First-principles data

orthorhombic I (Cmce), at the r2SCAN+rVV10 geometry; r²SCAN+rVV10 with independent particles and HSE06's gap, where absorption reaches 1 per μm (remark: by direct transitions alone, 0.44 eV above the indirect gap); computed optical band gap energy 2.11 eV [measured: band gap 1.24 eV]
Ba3Ho2P4S16 (Pbcn); rVV10; formation enthalpy -1.23 eV per atom
Mo2BC (Cmcm); vdW-DF3-opt2; cell volume per atom 10.3 Å3/atom
livingstonite (HgSb4S8); r²SCAN+D3; cell volume per atom 24.1 Å3/atom [measured: volume 24.06 Å³/atom (diffraction)]
Na7Co2O6 (C2/c); LAK; local spin moment on Co 2.60 μ_B; local spin moment on O 0.26 μ_B
Pb5Ge3O11 (P3); HSE06+D3; G_iso 24.6 GPa; Young's modulus of a randomly oriented polycrystal 61.0 GPa; isotropic Poisson's ratio 0.239; elastic stiffness constant C11 70.0 GPa; elastic stiffness constant C12 24.5 GPa; elastic stiffness constant C13 17.0 GPa [measured: shear modulus 23.82 GPa (trigonal, single crystal, 298 K, Hill average of single-crystal constants, adiabatic, ultrasonic pulse), Poisson's ratio 0.249 (trigonal, single crystal, 298 K, Hill average of single-crystal constants, adiabatic, ultrasonic pulse), C11 68 GPa (298 K, ultrasonic), C12 25.7 GPa (298 K, ultrasonic), C13 17.9 GPa (298 K, ultrasonic pulse superposition)]
AgCd2GaS4 (Pmn21); optB86b-vdW; cell volume per atom 23.4 Å3/atom [measured: volume 23.30 Å³/atom (293 K, diffraction)]
fayalite (Fe2SiO4); rev-vdW-DF2; local spin moment on Fe 3.36 μ_B [measured: ordered moment 4.27 μB (olivine, for Fe, 40 K, neutron powder diffraction)]
PdH (Fm-3m); MS2; formation enthalpy -0.02 eV per atom
In6S7 (P21/m); r²SCAN+D4; unit cell dimension a 9.122 angstrom; b lattice parameter 3.891 angstrom; c-axis lattice parameter 17.254 angstrom; interaxial angle β 101.86 degrees [measured: a = 9.09, b = 3.887 Å (crystal structure determination, on the paper's own axes)]
Lu7CsSe11 (Cmce); vdW-DF-cx; formation enthalpy -1.82 eV per atom
olivine-type Cd2GeO4 (Pnma); HSE06+D3; formation enthalpy -1.45 eV per atom
UAl3 (Pm-3m); vdW-DF2 (remark: in its own antiferromagnetic order); magnetic moment 0.00 μB per atom
cubic LaH2; r²SCAN0; magnetic moment 0.00 μB per atom
Nb2K4S11 (Pca2_1); optB86b-vdW; formation enthalpy -0.99 eV per atom
PbTl4Te3 (I4/mcm); r²SCAN+D4; formation enthalpy -0.40 eV per atom